According to r²SCAN, the η-CFe<sub>2</sub> (110) surface (top layer Fe, then Fe and 2 C) has a surface energy γ of 2.01 J/m². According to r²SCAN, the half-Heusler PtSbSc (110) surface (top layer PtSbSc, then PtSbSc) has an energy of occupied surface states above the valence band maximum of 0.11 eV, an energy of the lowest unoccupied surface state below the CBM of 0.48 eV and an average surface stress (f<sub>xx</sub> + f<sub>yy</sub>)/2 (positive in tension) of 1.3 N/m. At the HSE06 level, the chalcopyrite As<sub>2</sub>SnZn (110) surface (top layer As, then ZnSn, from the bulk band edges) shows an EA of 4.43 eV. According to r²SCAN with HSE06 band edges, a missing O atom in rhombohedral O<sub>12</sub>WY<sub>6</sub> (R-3, No. 148) (site 18f at 0.03 0.22 0.4, in the growth that favours it most) (remark: further charges may be stable) has a formation energy (charge +2, Fermi level at VBM) of -4.68 eV and a formation energy (charge +1, Fermi level at VBM) of -1.20 eV. At the r²SCAN with HSE06 band edges level, a Sm-on-Ti substitution in orthorhombic GeO<sub>8</sub>Ti<sub>3</sub> (C222, No. 21) (site 4k at 0.25 0.25 0.75) (remark: 4f levels left out) shows a charge-state transition level (0/-) referenced to the VBM of 1.16 eV and a charge-state transition level (0/-) under the CBM of 2.80 eV. At the HSE06 level, H in an interstitial position neighboring a C-on-Al substitution in sapphire (Al<sub>2</sub>O<sub>3</sub>) (remark: C_Al–H_i(-2) has rearranged away from the named sites) shows an association energy ((C<sub>Al</sub>-H<sub>i</sub>)[2-] formed from C<sub>Al</sub>[-] + H<sub>i</sub>[-], > 0 is attractive) of 3.71 eV. According to r²SCAN, monoclinic Pt<sub>5</sub>Se<sub>4</sub> (P2<sub>1</sub>/c, No. 14) has a cell volume per atom of 18.8 Å³/atom. When it is measured, the volume is 18.35 Å³/atom (diffraction). At the r²SCAN level, 6H-BaFeO<sub>3</sub> (P6<sub>3</sub>/mmc, No. 194) shows a cell volume per atom of 12.5 Å³/atom. Measurements on BaFeO3 (R3m) find a volume of 13.08 Å³/atom (293 K, diffraction). At the r²SCAN with HSE06 band edges level, a missing Pd atom in monoclinic O<sub>6</sub>P<sub>2</sub>Pd (C2/c, No. 15) (in the growth that favours it most) (remark: The perfect crystal gains by a distortion that a defect or a carrier set off in another calculation, so it is probably unstable at 0 K, and these numbers are for the undistorted form) shows a midgap formation energy of 2.70 eV. According to r²SCAN+U, the (11-20) face of grattarolaite (Fe<sub>3</sub>O<sub>7</sub>P) (R3m, No. 160) (top layer a half layer of FeO, then a half layer of FeO and O) has a surface energy γ of 1.11 J/m². According to PBE0, a S-on-O substitution neighboring a Lu-on-Hf substitution in m-HfO<sub>2</sub> (remark: the host may rearrange around Lu_Hf–S_O(+5); Lu_Hf–S_O(+5) may not be converged; the host may rearrange around S_O(+6); S_O(+6) may not be converged; a level of Lu_Hf–S_O may be missing) has an association energy ((Lu<sub>Hf</sub>-S<sub>O</sub>)[5+] formed from Lu<sub>Hf</sub>[-] + S<sub>O</sub>[6+], > 0 is attractive) of 1.79 eV. At the r²SCAN level, the rhombohedral Ba<sub>3</sub>MgO<sub>6</sub>Pt (10-11) surface (R-3c, No. 167) (top layer O, then BaMg, from the bulk band edges) shows an EA of 0.63 eV. According to r²SCAN, the trigonal C<sub>3</sub>Hf<sub>2</sub>Zr (10-12) surface (P-3m1, No. 164) (top layer C3Hf2Zr, then C3Hf2Zr) has a surface energy γ of 1.82 J/m². At the r²SCAN+rVV10 with HSE06 band edges level, Se on the Sb site in orthorhombic BiSbSe<sub>3</sub> shows an unpaired-electron count n<sub>unp</sub> at a net charge of +1 of 0.00, an unpaired-electron count n<sub>unp</sub> at a net charge of 0 of 1 and an unpaired-electron count n<sub>unp</sub> at a net charge of -1 of 0.00. At the r²SCAN with HSE06 band edges level, an Al self-interstitial in monoclinic Al<sub>2</sub>InP<sub>3</sub> (Cc, No. 9) (remark: further charges may be stable) shows an E<sub>ZPL</sub> (hole capture, initial charge +2) of 1.20 eV, a structural relaxation energy after a defect of charge +2 captures a hole of 0.14 eV, a vertical emission energy for radiative hole capture by the +2 state of 1.06 eV and a PL FWHM (300 K, hole capture, initial charge +2) of 0.20 eV. At the r²SCAN level, a configurationally random alloy of NbCrAlC (P6<sub>3</sub>/mmc, No. 194) shows a mean abs. μ<sub>spin</sub> in Cr spheres of 1.71 Bohr magnetons and a mean abs. μ<sub>spin</sub> in C spheres of 0.05 Bohr magnetons. According to r²SCAN+rVV10, the (001) surface of VMoO5 (P4/n) (ending in O over V and 4 O, from the bulk band edges) has an EA of 5.69 eV. At the r²SCAN level, a random alloy of Mo0.125W0.875O3 (P21/c) shows a heat of mixing of 1.2 meV/atom, a symmetric Margules parameter W of 0.046 eV per shared site, a ρ of 6.84 g/cc and a volume expansion relative to Vegard's rule of -0.1 %. At the r²SCAN+rVV10 with HSE06 band edges level, H in an interstitial position in monoclinic Bi<sub>3</sub>LaTe<sub>6</sub> (P2<sub>1</sub>/m, No. 11) shows a charge-state transition level (+/-) referenced to the VBM of 0.67 eV and a charge-state transition level (+/-) under the CBM of 0.45 eV. At the r²SCAN+rVV10 level, the monoclinic GeLa<sub>4</sub>Sb<sub>2</sub>Se (100) surface (P2/m, No. 10) (top layer a half layer of SbSe, then 2 La) shows a work function Φ of 4.75 eV. According to r²SCAN, the tetragonal Hf<sub>2</sub>InPt<sub>2</sub>Sb (001) surface (I-42d, No. 122) (top layer Hf<sub>2</sub>InSb, then 2 Pt, from the bulk band edges) has an EA of 3.38 eV. At the DD-RSH-CAM level, a K-on-Ba substitution in hexagonal AsBBa<sub>3</sub>O<sub>3</sub> (P6<sub>3</sub>/mmc, No. 194) (site 4f at 1/3 2/3 0.6) (remark: further charges may be stable) shows a charge-state transition level (0/-) referenced to the VBM of 0.36 eV and a charge-state transition level (0/-) under the CBM of 2.51 eV. At the r²SCAN with HSE06 band edges level, a missing N atom in tetragonal GeMgN<sub>2</sub> (I-42d, No. 122) shows a charge-state transition level (3+/2+) referenced to the VBM of 0.28 eV, a charge-state transition level (3+/2+) under the CBM of 3.68 eV, a charge-state transition level (2+/+) referenced to the VBM of 0.43 eV, a charge-state transition level (2+/+) under the CBM of 3.53 eV, a charge-state transition level (+/0) referenced to the VBM of 2.71 eV and a charge-state transition level (+/0) under the CBM of 1.25 eV. According to r²SCAN+rVV10, CdPSe2S (C2/m) has an exfoliation energy normalised by in-plane area of 16.0 meV Å⁻², an exfoliation energy per atom of 57 meV/atom, a depth of the monolayer valence band maximum below the vacuum level of 6.04 eV and a monolayer electron affinity of 3.98 eV. At the r²SCAN level, the tetragonal CaCuPtSi<sub>2</sub> (101) surface (I-4m2, No. 119) (top layer Ca, then Pt and, on the other side, top layer Cu, then Si) shows an average surface energy of the two slab faces of 1.22 J/m² and an average isotropic surface stress (positive = tensile) of 0.7 N/m. At the r²SCAN level, the triclinic CuFNbO<sub>3</sub> (001) surface (P-1, No. 2) (top layer O, then O and Cu) shows a site-projected magnetic moment of the outermost Cu atoms of 0.66 Bohr magnetons. At the DD-RSH-CAM level, H in an interstitial position in cubic HgMg<sub>3</sub>Te<sub>4</sub> (P-43m, No. 215) shows a charge-state transition level (+/-) referenced to the VBM of 1.69 eV and a charge-state transition level (+/-) under the CBM of 0.83 eV. According to r²SCAN with HSE06 band edges, a missing Cd atom in orthorhombic Cd<sub>4</sub>OS<sub>3</sub> (Pmn2<sub>1</sub>, No. 31) (site 4b at 0.23 0.68 0.0) has an unpaired-electron count n<sub>unp</sub> at a net charge of +4 of 0.00, an unpaired-electron count n<sub>unp</sub> at a net charge of +3 of 1, an unpaired-electron count n<sub>unp</sub> at a net charge of +2 of 0.00, an unpaired-electron count n<sub>unp</sub> at a net charge of 0 of 0.00 and an unpaired-electron count n<sub>unp</sub> at a net charge of -2 of 0.00. At the r²SCAN level, the orthorhombic B<sub>2</sub>CoMo<sub>2</sub> (001) surface (Immm, No. 71) (top layer CoB<sub>2</sub>, then Mo) shows a work function Φ of 5.10 eV. According to r²SCAN with HSE06 band edges, a F-on-O substitution in monoclinic InNbO<sub>4</sub> (C2/m, No. 12) (site 4i at 0.13 0 0.99) (remark: further charges may be stable) has an unpaired-electron count n<sub>unp</sub> at a net charge of +1 of 0.00 and an unpaired-electron count n<sub>unp</sub> at a net charge of 0 of 1. At the r²SCAN level, the rhombohedral B<sub>2</sub>InO<sub>6</sub>Y (01-12) surface (R-3, No. 148) (top layer a half layer of O, then a half layer of B<sub>2</sub>O<sub>2</sub>, a half layer of O and YIn) shows a surface energy γ of 1.10 J/m². According to r²SCAN+rVV10, the monoclinic Ge<sub>2</sub>S<sub>3</sub>Se (40-1) surface (Cm, No. 8) (top layer S, then Se, from the bulk band edges) has an EA of 4.48 eV.